| Crystal | Symmetry | System | observed | Theory | Result |
|---|---|---|---|---|---|
| Sr2InTaO6 | Fm-3m | - | Sr2InTaO6 (P21/c): band gap 3.84 eV (powder, diffuse reflectance) | evGW0@r²SCAN | calculated smallest direct gap 6.233 eV |
| Li2SrGeS2Se2 | C2 | +1% biaxial strain in the (001) plane | - | RS-DDH | calculated smallest direct gap 3.022 eV |
| Mg2BaAs2O8 | R-3 | - | - | GW (G0W0@HSE06) | calculated smallest direct gap 7.189 eV |
| PdSrF6 | Fm-3m | - | - | HSEsol | calculated smallest direct gap 4.675 eV; shear modulus (Hill average) 19.60 GPa; Young's modulus (Hill average) 52.44 GPa; elastic constant C11 138.4 GPa; elastic constant C12 11.64 GPa; elastic constant C44 6.40 GPa |
| In3BN4 | P-43m | at 3 GPa | - | HSE06 hybrid DFT | calculated smallest direct gap 1.471 eV |
| Al2CaO4 | P21/m | +1.6% biaxial strain in the (001) plane | - | HSE06 hybrid DFT | calculated smallest direct gap 6.905 eV; energy relative to the unstrained cell 6.570 meV/atom; mean in-plane stress, positive in tension 6.229 GPa |
| BeMg3SeTeS2 | Cm | -0.8% uniaxial strain along [010] | - | HSE06 hybrid DFT | calculated smallest direct gap 3.385 eV |
| Fr5CuO2Te | P4/mmm | -3% biaxial strain in the (110) plane, other dimensions held | - | DFT (PBEsol) | calculated smallest direct gap 0.386 eV |
| alpha-PbO2-type TiO2 | - | +5.4% shear strain between [001] and [100] | unstrained TiO2 (anatase, I41/amd): smallest direct gap 3.98 eV (experiment quoted from earlier work) | HISS | calculated smallest direct gap 4.985 eV |
| AgGaTe2 | I-42d | +3% biaxial strain in the (110) plane, other dimensions held | unstrained AgGaTe2 (chalcopyrite, I-42d): band gap 1.32 eV (300 K) | HSE06 hybrid DFT | calculated smallest direct gap 1.020 eV; energy relative to the unstrained cell 16.56 meV/atom; mean in-plane stress, positive in tension 2.666 GPa |
| HfZrO4 | I-4m2 | +0.75% biaxial strain in the (001) plane | - | TASK | calculated smallest direct gap 5.479 eV |
| Zn2HgCdS4 | Cm | - | - | GW (G0W0@HSE06) | calculated smallest direct gap 2.342 eV |
| Sn2ZrS3Se3 | P3m1 | +0.75% uniaxial strain along [11-20] | - | GW (G0W0@r²SCAN) | calculated smallest direct gap 2.133 eV |
| Hg4MgS4Se | R3m | +1.6% biaxial strain in the (0001) plane, other dimensions held | - | r2SCAN meta-GGA | calculated smallest direct gap 0.151 eV |
| Lu3YS8 | P1 | - | - | vdW-DF2 | calculated smallest direct gap 2.155 eV |
| ZnCN2 | R-3m | -1.6% biaxial strain in the (11-20) plane | - | HSE06 hybrid DFT | calculated smallest direct gap 4.741 eV |
| Zn2HgCdSe4 | Cm | -1% uniaxial strain along [100] | - | HSE06 hybrid DFT | calculated smallest direct gap 1.309 eV; energy relative to the unstrained cell 0.478 meV/atom; uniaxial stress, positive in tension -0.584 GPa |
| KScTe2 | P-421m | - | - | evGW@r²SCAN | calculated smallest direct gap 2.505 eV |
| BiTa2Na3O9 | P-3m1 | - | - | vdW-DF-C09 | calculated smallest direct gap 2.149 eV |
| Cu8SF6 | R-3 | - | - | AK13 | calculated smallest direct gap 0.533 eV |
| Pb2ScNaO6 | R3 | +0.5% biaxial strain in the (10-10) plane | - | DFT-LDA | calculated smallest direct gap 1.089 eV |
| RhAsSe | P213 | +1.5% biaxial strain in the (111) plane | - | MN12-SX | calculated smallest direct gap 2.216 eV |
| WNiF6 | R-3 | - | - | BEEF-vdW | calculated smallest direct gap 0.272 eV |
| CuHg2InSe4 | I-4 | - | - | HSE06 hybrid DFT | calculated smallest direct gap 0.298 eV; hole mass (harmonic mean over directions) 0.089 m_e |
| ZnS | P3m1 | -0.5% biaxial strain in the (10-10) plane | unstrained ZnS (cubic, F-43m): band gap 3.68 eV (298 K) | DD-r²SCANH | calculated smallest direct gap 3.927 eV |
| MgZnO2 | Pmmn | at 8 GPa | MgZnO2 (alloy, P63mc): band gap 4.5 eV (film) | DFT (PBEsol) | calculated smallest direct gap 3.131 eV |
| α-PbO | P4/nmm | - | smallest direct gap 2.84 eV (300 K, optical absorption) | HSE06 hybrid DFT | calculated smallest direct gap 3.295 eV |
| AlB2N3 | P3m1 | at 4.5 GPa | - | vdW-DF2 | calculated smallest direct gap 4.831 eV |
| Sc4La3BiO12 | P1 | +2% biaxial strain in the (001) plane, other dimensions held | - | r2SCAN meta-GGA | calculated smallest direct gap 3.954 eV |
| Mg2V2O7 | C2/m | - | - | HSE06 hybrid DFT | calculated smallest direct gap 4.114 eV |
| NbLaBa2O6 | I4/m | +1.6% uniaxial strain along [100], other dimensions held | - | revM11 | calculated smallest direct gap 10.25 eV |
| Ba3In2O6 | I4/mmm | +4.5% shear strain between [110] and [001] | - | r²SCAN+SOC | calculated smallest direct gap 1.967 eV |